DFT results

Task: estimate the PW91 result for rock-salt NbC (Fm-3m).
Answer: D(E) averaged from about 0.2 eV below to about 0.2 eV above EF 0.376 states/eV per atom, avg. Fermi velocity vF 7.934 10⁵ m/s, polycrystalline shear modulus in the Voigt-Reuss-Hill approximation 209.1 GPa, Young's modulus (Voigt–Reuss–Hill average) 509.3 GPa, elastic constant C11 659.9 GPa and elastic constant C12 121.5 GPa
In experiments on it, the shear modulus is 188 GPa (B1, 300 K), the Young's modulus is 580 GPa, the C11 is 620 GPa (rock salt, single crystal) and the C12 is 200 GPa (rock salt, single crystal).

Q: What does PBE+D4 give for CuCl₂ (copper(II) chloride) (#166)?
A: The D(E) averaged from about 0.2 eV below to about 0.2 eV above EF is 1.118 states/eV per atom, the avg. Fermi velocity vF is 1.442 10⁵ m/s, the spin polarization near the Fermi level is -97.22 % and the maximum local spin moment is 0.511 Bohr magnetons.
Experiment gives CuCl2 (monoclinic layered, C2/m) an ordered moment of 0.5 μB (for Cu, 2 K, neutron powder diffraction).

Q: What does DFT (PBE) give for the zirconium titanium nitride ZrTiN₂ (#187) (starting from the P-6m2 structure)?
A: The D(E) averaged from about 0.2 eV below to about 0.2 eV above EF is 0.287 states/eV per atom.

Task: estimate the rev-vdW-DF2 result for rock salt gallium phosphide (#225) (under 1.5 GPa).
Answer: D(E) averaged from about 0.2 eV below to about 0.2 eV above EF 0.538 states/eV per atom, avg. Fermi velocity vF 8.316 10⁵ m/s and enthalpy difference with respect to the P63/mmc structure -172.2 meV per atom

Task: estimate the DFT (PBE) result for Ti₂HfCN₂ (#71) (under 16 GPa).
Answer: D(E) averaged from about 0.2 eV below to about 0.2 eV above EF 0.315 states/eV per atom

Task: estimate the DFT-LDA result for the iron cobalt boride FeCoB₂ (#31).
Answer: D(E) averaged from about 0.2 eV below to about 0.2 eV above EF 0.655 states/eV per atom, spin polarization near the Fermi level -67.51 % and maximum local spin moment 1.044 Bohr magnetons

Task: estimate the LAK result for the scandium silver oxide ScAgO₃ (#221) (in the unit cell of LaAgO₃) (remark: doubtful).
Answer: D(E) averaged from about 0.2 eV below to about 0.2 eV above EF 0.288 states/eV per atom

Task: estimate the PW91 result for η2-AlCu (C2/m) (+2.4% biaxial strain in the (001) plane, other dimensions held).
Answer: D(E) averaged from about 0.2 eV below to about 0.2 eV above EF 0.212 states/eV per atom